Task: estimate the r²SCAN result for GaAl2InAs2Sb2 (Cm).
Answer: cell volume per atom 27.3 Å^3/atom

Q: What does r2SCAN+rVV10 give for Zn3Rh4Mg (R-3m)?
A: The cell volume per atom is 13.5 Å^3/atom.

Q: What does GGA-PBEsol give for PbSn3F12 (P4/mmm)?
A: The cell volume per atom is 21.2 Å^3/atom.

Task: estimate the rigid-ion Morse (force field) result for MgSi2O5 (Cmcm) (remark: doubtful: it relaxed to a cell whose proportions differ from the given one's by over 8%).
Answer: cell volume per atom 10.1 Å^3/atom

Task: estimate the HSEsol result for AgSn (P63/mmc).
Answer: cell volume per atom 22.4 Å^3/atom

Task: estimate the r²SCAN result for Zn3Mg2S5 (C2).
Answer: cell volume per atom 20.8 Å^3/atom

Task: estimate the HISS+SOC result for AgPd2IrO6 (R3).
Answer: cell volume per atom 12.0 Å^3/atom

Q: What does MACE-MPA-0 (machine-learned potential) give for ErCrO4 (I41/a)?
A: The cell volume per atom is 11.8 Å^3/atom.
In experiments on ErCrO4 (I41/amd), the volume is 12.89 Å³/atom (diffraction).

Q: What does r²SCAN give for RhTa (Pmma)?
A: The cell volume per atom is 15.6 Å^3/atom.

Q: What does r²SCAN give for Ga2Ir2LaSr (P-3m1)?
A: The cell volume per atom is 23.0 Å^3/atom.

Q: What does GGA-PBEsol give for Ir4Zr4Si3Ge (Pm)?
A: The cell volume per atom is 16.0 Å^3/atom.

Q: What does GGA-PBEsol give for AgAu3C4N4S4 (P1)?
A: The cell volume per atom is 18.8 Å^3/atom.